Within r²SCAN, cubic BiNb6Sb in Pm-3 (shear strain of +4.5% between the [001] and [110] directions) is found to have a mean distance to the nearest neighbour of 2.705 Å, a shortest distance from Nb to its first shell of neighbours of 2.622 Å and a longest distance from Nb to its first shell of neighbours of 3.354 Å.

CsCl-type potassium bromide (2 GPa) was studied in HSE06@PBE, where its calculated band gap equals 5.59 eV. In experiments on KBr (phase not stated) at ambient pressure, the band gap is 7.4 eV (single crystal, direct).

Within vdW-DF-cx, tetragonal Sn5MgO6 in P4mm (+1.5% biaxial strain parallel to (001), zero out-of-plane strain) is found to have a calculated band gap of 0.73 eV.

Within r²SCAN, rhombohedral ZrSiC2 in R3m is found to have a hole mass (harmonic mean over directions) of 0.819 m_e.

2H-tungsten disulfide in P6_3/mmc was studied in r²SCAN+rVV10, where its calculated smallest direct gap equals 1.909 eV. In experiments on it, the smallest direct gap is 1.97 eV (roughly, as the A exciton's energy, at an unstated temperature, by spectroscopic ellipsometry, on exfoliated multilayer flakes).

Within rev-vdW-DF2, hexagonal MoZrSe4 in P-6m2 (6 GPa) is found to have a lattice constant a of 3.410 Å, a lattice constant c of 12.16 Å, a density of 6.820 g/cm³, a mean distance to the nearest neighbour of 2.593 Å and a mean distance from the Zr site to its 6 nearest neighbours of 2.637 Å.

orthorhombic ordered LaCl1.5I1.5 in Amm2 (uniaxially strained by -1.5% along [100]) was studied in PBE+D3(BJ), where its lattice constant a equals 9.309 Å, its lattice constant b equals 4.338 Å, its lattice constant c equals 12.35 Å, its density equals 5.094 g/cm³, its mean distance to the nearest neighbour equals 3.031 Å and its shortest distance from I to its first shell of neighbours equals 3.267 Å.

Within PBE, hexagonal GeZn2O3 in P6_3mc is found to have a volume of 13.8 Å³ per atom.